First-principles data

PBE predicts that a nanosheet of NbWMo₂S₅Se₃ (biaxial strain ε∥ = +1%) has an electronic density of states near the Fermi level (within about 0.2 eV) of 0.315 states/eV per atom, a strain energy per atom of 2.469 meV/atom and an average in-plane stress (tensile positive) of 1.399 N/m.
PBEsol predicts that Zr2NbWC4 in C2/m has an electronic density of states near the Fermi level (within about 0.2 eV) of 0.328 states/eV per atom.
WC gives Hf₂TiC₃ in I4/mmm an electronic density of states near the Fermi level (within about 0.2 eV) of 0.139 states/eV per atom.
PBEsol predicts that V₂WTi in Fm3̄m has an electronic density of states near the Fermi level (within about 0.2 eV) of 1.674 states/eV per atom, an average vF of 3.784 10⁵ m/s, a G_VRH of 56.05 GPa, a VRH-averaged elastic modulus E of 154.0 GPa, a single-crystal elastic constant C11 of 294.8 GPa and a single-crystal elastic constant C12 of 156.4 GPa.
LAK predicts that Sr2Ag2CTe in P-6m2 (remark: doubtful) has an electronic density of states near the Fermi level (within about 0.2 eV) of 0.030 states/eV per atom.
PBE gives a sheet of NbSn3S8 an electronic density of states near the Fermi level (within about 0.2 eV) of 0.363 states/eV per atom.
LDA predicts that MnPdPt₂ in P4mm (at the lattice parameters of MnPdCo₂) has an electronic density of states near the Fermi level (within about 0.2 eV) of 1.226 states/eV per atom, a spin polarisation of the electronic states near the Fermi level of -5.50 % and a maximum site-projected spin moment of 3.227 Bohr magnetons.
LDA+U predicts that cubic perovskite strontium cobaltite (ε_biax = -3% in the (001) plane) has an electronic density of states near the Fermi level (within about 0.2 eV) of 0.574 states/eV per atom, a spin polarisation of the electronic states near the Fermi level of -68.41 % and a maximum site-projected spin moment of 2.130 Bohr magnetons. In experiments on unstrained SrCoO3 (cubic perovskite, Pm-3m), the ordered moment is 2.1 μB (polycrystal, for Co, electrochemical synthesis).
LDA gives calcium ruthenium trioxide (CaRuO₃) in I4/mcm an electronic density of states near the Fermi level (within about 0.2 eV) of 0.845 states/eV per atom, a spin polarisation of the electronic states near the Fermi level of -17.18 % and a maximum site-projected spin moment of 0.601 Bohr magnetons.
PBE gives Cu₂AuIn in F4̄3m an electronic density of states near the Fermi level (within about 0.2 eV) of 0.264 states/eV per atom and an average vF of 12.85 10⁵ m/s.
GFN1-xTB (tight binding) predicts that tungsten trisulphide (WS₃) in Imma (ε_biax = +1% in the (010) plane) has an electronic density of states near the Fermi level (within about 0.2 eV) of 0.508 states/eV per atom, a strain energy per atom of 2.572 meV/atom and a mean in-plane stress σ∥ (positive = tensile) of 1.790 GPa.
LDA gives BiSe₃ in P4/mmm (remark: doubtful) an electronic density of states near the Fermi level (within about 0.2 eV) of 0.619 states/eV per atom and an average vF of 9.118 10⁵ m/s.
r2SCAN predicts that Zr3Ga2 in P4/mbm has an electronic density of states near the Fermi level (within about 0.2 eV) of 1.052 states/eV per atom.
LDA predicts that ScAg₂Mg in Fm3̄m has an electronic density of states near the Fermi level (within about 0.2 eV) of 0.733 states/eV per atom and an average vF of 4.893 10⁵ m/s.
LDA gives GeZnO₂ in P4/nmm an electronic density of states near the Fermi level (within about 0.2 eV) of 0.149 states/eV per atom.
PBEsol gives L12 ScGa₃ an electronic density of states near the Fermi level (within about 0.2 eV) of 0.411 states/eV per atom.
PBEsol gives MnBiFe₂O₆ in R3 (remark: not the ground state) an electronic density of states near the Fermi level (within about 0.2 eV) of 0.563 states/eV per atom, a spin polarisation of the electronic states near the Fermi level of -88.35 % and a maximum site-projected spin moment of 3.808 Bohr magnetons.
PBE predicts that Pb₂CuO₃ in Immm has an electronic density of states near the Fermi level (within about 0.2 eV) of 0.150 states/eV per atom.
AM05 gives CoNi3Ge2Si2 in Pm (+1.5% biaxial strain in the (001) plane, other dimensions held) an electronic density of states near the Fermi level (within about 0.2 eV) of 0.303 states/eV per atom, a strain energy per atom of 7.162 meV/atom and a mean in-plane stress σ∥ (positive = tensile) of 5.873 GPa.
r2SCAN gives Ti₃Mn₃InSb in Amm2 (remark: doubtful) an electronic density of states near the Fermi level (within about 0.2 eV) of 0.737 states/eV per atom, a spin polarisation of the electronic states near the Fermi level of 1.44 % and a maximum site-projected spin moment of 3.291 Bohr magnetons.
LDA gives NaInB₂C₂ in P3̄m1 (under 3 GPa pressure) an electronic density of states near the Fermi level (within about 0.2 eV) of 0.227 states/eV per atom.
optB88-vdW gives Mo₃Ru₃P₂ in Pm an electronic density of states near the Fermi level (within about 0.2 eV) of 0.721 states/eV per atom.
r2SCAN gives L10 NiFe in P4/mmm (ε_biax = +1% in the (001) plane) an electronic density of states near the Fermi level (within about 0.2 eV) of 0.621 states/eV per atom, an average vF of 5.121 10⁵ m/s, a spin polarisation of the electronic states near the Fermi level of -57.81 %, a maximum site-projected spin moment of 2.927 Bohr magnetons, a strain energy per atom of 1.526 meV/atom and a mean in-plane stress σ∥ (positive = tensile) of 2.627 GPa. Experimentally, unstrained NiFe (alloy, Fm-3m) has an ordered moment of 2.6 μB (for Fe, neutron diffuse scattering).
PBE gives CoGa in Pm3̄m (at the lattice parameters of CoFe) an electronic density of states near the Fermi level (within about 0.2 eV) of 0.506 states/eV per atom, an average vF of 2.967 10⁵ m/s and a maximum site-projected spin moment of 0.000 Bohr magnetons.